Computed values

Compound; Space group; System; Functional; Remark; Computed smallest direct gap [eV]; experiment
Rb2BaMgSb2; P-4m2; -; AK13; -; 2.205; -
Tl2BaSn2Te4; No. 12; -; HSE06; -; 1.163; -
Ga5PAsSb3; No. 44; at a pressure of 1 GPa; PBEsol+D3; -; 0.286; -
4H-SiC; P63mc; +1% biaxial strain in the (10-10) plane, other dimensions held; HSE03; -; 4.118; unstrained SiC (cubic, F-43m): smallest direct gap = 6.0 eV (300 K)
RaMg2SeS2; No. 71; -; HISS; -; 3.502; -
Lu2Si2O7; C2/m; -; AM05; -; 4.793; optical gap = 7.15 eV (10 K, exciton peak in synchrotron VUV luminescence excitation)
Rb2TeO3; P321; -; HISS; -; 5.509; -
In2Ga2AlAs5; No. 44; -; evGW0@r2SCAN; -; 1.307; -
LiZrNO; No. 187; -; LDA; -; 1.576; -
Mg2Pb2SeTe3; P-4m2; -; HSE06; -; 1.836; -
GeSiO4; I41md; -2% uniaxial strain along [110]; AM05; -; 3.083; -
Ba2BiTaO6; No. 148; under biaxial strain of +2% in the (10-10) plane; WC; doubtful: the cells may differ in a second way, such as a distortion that only some of them made, so their differences needn't come from the stated change; 2.431; Ba2BiTaO6 (R-3): band gap = 3.2 eV (film, 40 nm, optical absorption)
Ba2SeH2; I4/mmm; -; WC; -; 2.007; -
RaCaPd2O6; No. 156; -; MS1; -; 2.303; -
KLaHf2O6; No. 12; -; HSE06; -; 5.199; -
AgCd2GaSe4; No. 121; -; HSE06; -; 1.433; AgCd2GaSe4 (Pmn21): band gap = 1.7 eV (293 K, optical absorption edge)
calcite-type CdCO3; -; at a pressure of 3 GPa; HSE06; -; 5.449; -
M'-YTaO4; P2/c; +3% shear strain between [010] and [100]; sX-LDA; -; 5.728; unstrained YTaO4 (C2/c): band gap = 5.0 eV (transmittance)
LiIn2SbTe2; No. 119; under biaxial strain of -1.5% in the (110) plane; RS-DDH; -; 1.042; -
BaAg2Br8; No. 97; under uniaxial strain of +2% in the [110] direction; r2SCAN; doubtful: it relaxed to a cell whose proportions differ from the given one's by over 8%; 0.279; -
BaMgAsH; No. 156; with the lattice vectors of BaMgSbH; DD-RSH-CAM; -; 2.224; -
Lu2YAlO6; No. 148; with the lattice vectors of La2YAlO6; HSE06; -; 5.321; -
H4PbNCl3; R3; +3.38% shear strain between [1-100] and [0001]; r2SCAN; -; 3.370; -
zincblende BeO; -; under biaxial strain of +1.5% in the (001) plane; DD-r2SCANH; -; 11.16; unstrained BeO (wurtzite, P63mc): band gap = 10.6 eV